Simulation summary

* Au₇Cu₂In₂ [Immm], -1.5% isotropic strain within the (001) plane: PET-OMAD-S (machine-learned potential) energy relative to the unstrained cell 3.768 meV/atom, mean in-plane stress, positive in tension -2.415 GPa
* Ru₂CoNiSi₄ [Cmmm]: SevenNet-0 (machine-learned potential) bulk modulus 179 GPa
* CdLaCuAsP [Cm], at the lattice parameters of MgLaCuAsP: DFT-HSE06 calculated smallest direct gap 1.538 eV
* KCaSn₂O₆ [Cmmm]: DFT-r2SCAN volume 13 Å³/atom
* C₂H₆Hg [P2₁/c], external pressure of 0.5 GPa: PBEsol+D3(BJ) hole mass (harmonic mean over directions) 1.592 m_e
* AgCrP2S6 [P2/c], +1.2% uniaxial strain along [001]: r2SCAN+rVV10 (remark: not the ground state) volume 20 Å³/atom; vs expt.: unstrained AgCrP2S6 (P2/c): volume 20.32 Å³/atom (diffraction)
* CS₂ [Cmce], external pressure of 2 GPa: HSE06+D3 calculated band gap 3.6 eV
* Nb4Te7Se [Cm]: TPSS density of states within about 0.4 eV of the Fermi level 0.768 states/eV per atom
* Ga5As2Sb3 [I-4m2]: DFT-PBEsol volume 26 Å³/atom
* NaCl-type SnSe, +1.5% isotropic strain within the (111) plane: AM05 energy relative to the unstrained cell 3.007 meV/atom, mean in-plane stress, positive in tension 1.158 GPa
* CaLi₄As₂ [C2/m], at the lattice parameters of CaLi₄P₂: DFT-PBEsol mean distance to the nearest neighbour 2.551 Å, mean distance from the As site to its 10 nearest neighbours 2.707 Å
* B₇As₃Sb₄ [R3], -3.6% isotropic strain within the (0001) plane: DFT-HSE06 volume 15 Å³/atom
* CsReF₆ [R-3m]: MACE-MPA-0 (machine-learned potential) volume 21 Å³/atom; vs expt.: CsReF6 (R-3): volume 18.11 Å³/atom (diffraction)
* Ba₂Bi₂O₅ [Ima2]: DFT-r2SCAN calculated smallest direct gap 1.728 eV
* ZrNi₅ [C2/m]: DFT-r2SCAN volume 12 Å³/atom
* NbZr₂Te₃SSe₂ [Cm]: HSE06+D3(BJ) density of states within about 0.2 eV of the Fermi level 0.306 states/eV per atom
* SrPb2SnTe3S [Pm], +2% uniaxial strain along [100]: DFT-r2SCAN mean electron mass 0.36 m_e
* Nb₄Ru₄CN₃ [I4mm]: rMS-RPBEl density of states within about 0.4 eV of the Fermi level 0.612 states/eV per atom
* TiIrCo₄ [F-43m], under uniaxial strain of -1.2% in the [001] direction: DFT-r2SCAN (remark: doubtful) net moment 1.2 μB/atom
* SrBi₂O₆ [P-31m]: DD-RSH-CAM calculated band gap 4.0 eV; vs expt.: optical gap 1.93 eV (diffuse reflectance)
* SnPSe [Pnna], -1% biaxial strain in the (001) plane: DFT-HSE06 calculated band gap 2.0 eV
* Ti3MoAl2 [P4/mmm], at 8 GPa: TM volume 15 Å³/atom
* W2Re2S5Te3 [P3m1], +1% biaxial strain in the (0001) plane: WC density of states within about 0.4 eV of the Fermi level 0.381 states/eV per atom
* Fr₉Bi₂Sb [Immm]: DFT-PBEsol density of states within about 0.4 eV of the Fermi level 0.583 states/eV per atom